DFT results

| crystal | symmetry | case | measured | functional | remark | result |
|---|---|---|---|---|---|---|
| tetragonal La3ZnN | P4/mmm, #123 | - | - | r²SCAN | - | volume 25 Å³ per atom |
| rhombohedral GaAl4N2As3 | R3m, #160 | +1.5% biaxial strain in the (0001) plane | - | r²SCAN | - | volume 18 Å³ per atom |
| orthorhombic AuGa | Pnma, #62 | - | volume 17.14 Å³/atom (diffraction) | r²SCAN | - | volume 18 Å³ per atom |
| rhombohedral LaCuGa2 | R-3m, #166 | on the lattice of LaAuGa2 | - | r²SCAN+SOC | - | density of states within about 0.2 eV of the Fermi level 0.432 states/eV per atom; mean Fermi velocity 5.596 10⁵ m/s |
| orthorhombic GeSi3 | Pmm2, #25 | - | - | HSE | - | theoretical band gap 0.8 eV |
| cubic gallium orthovanadate | F-43m, #216 | - | - | GGA-PBEsol | without LO-TO splitting | top optical phonon 1022 cm⁻¹ |
| monoclinic In2Ga3As4P | Cm, #8 | - | - | GGA-PBEsol | - | bulk modulus 65 GPa |
| tetragonal V6Mn4CoPd | I4/mmm, #139 | - | - | GGA-PBEsol | - | theoretical band gap 0.0 eV |
| Rb2Zn2OSeS | Cm | - | - | HISS | - | longitudinal speed of sound in a polycrystal 3.689 km/s; transverse speed of sound in a polycrystal 2.147 km/s; elastic Debye temperature 249.3 K |
| monoclinic Sc2InAlN4 | Pm, #6 | - | - | HSE | - | energy of formation -1.2 eV per atom |
| orthorhombic FeZnAl | Fmm2, #42 | - | - | DFT-LDA | - | net moment 0.1 μB per atom |
| monoclinic SrYAu2Zn2 | C2/m, #12 | - | - | AM05 | - | density of states within about 0.4 eV of the Fermi level 0.647 states/eV per atom |
| B31 nickel monosilicide | - | +4.5% biaxial strain in the (001) plane, other dimensions held | - | BEEF-vdW | - | density of states within about 0.2 eV of the Fermi level 0.300 states/eV per atom; energy relative to the unstrained cell 52.00 meV/atom; mean in-plane stress, positive in tension 13.65 GPa |
| trigonal InPCl6 | P312, #149 | - | - | rVV10 | - | energy of formation -0.9 eV per atom |
| tetragonal TiCoAl | I4mm, #107 | -0.5% uniaxial strain along [001] | - | GGA-PBEsol | - | volume 13 Å³ per atom |
| LaSH | P-6m2 | - | - | GGA-PBEsol | - | volume 18 Å³ per atom |
| rhombohedral Ca3AtI5 | R3, #146 | - | - | HSE06+D3 | - | density 4.169 g/cm³; mean distance to the nearest neighbour 3.153 Å; lattice constant a 7.846 Å; lattice constant c 21.62 Å; mean distance from At to its 3 nearest neighbours 3.228 Å; mean distance from I to its 3 nearest neighbours 3.145 Å |
| monoclinic YScAl2N4 | C2/m, #12 | - | - | r²SCAN | - | lattice constant a 10.20 Å; lattice constant b 3.095 Å; lattice constant c 5.494 Å; density 4.733 g/cm³; mean distance to the nearest neighbour 2.110 Å; β of the conventional cell 99.26 ° |
| monoclinic RbPbSbBr2Cl4 | C2, #5 | - | - | HSE | - | highest zone-centre vibration of the computed cell 230.9 cm⁻¹; energy of mixing from RbPbSbCl6 and RbPbSbBr6 in the P312 structure -0.613 meV/atom |
| trigonal lithium silicofluoride | P-31m, #162 | - | - | HSE06+BSE | - | binding energy of the lowest direct exciton 2.372 eV; energy of the lowest bright exciton 9.337 eV; refractive index at 589 nm with excitons 1.452 |
| Si4C3Ge | I-42m | at 7.5 GPa | - | TM | - | volume 12 Å³ per atom |
| monoclinic Cd3Sn2Te5 | C2/m, #12 | - | - | DFT-LDA | - | lowest optical phonon at the zone centre (negative if imaginary) 40.36 cm⁻¹ |
| orthorhombic MoPdGeSi | Pmn2_1, #31 | - | - | PET-OMat-S (machine-learned potential) | doubtful: it relaxed to a cell whose proportions differ from the given one's by over 8%; without LO-TO splitting | top optical phonon 364 cm⁻¹ |
| tetragonal NbTa3 | P4/mmm, #123 | - | - | GGA-PBEsol | - | volume 18 Å³ per atom |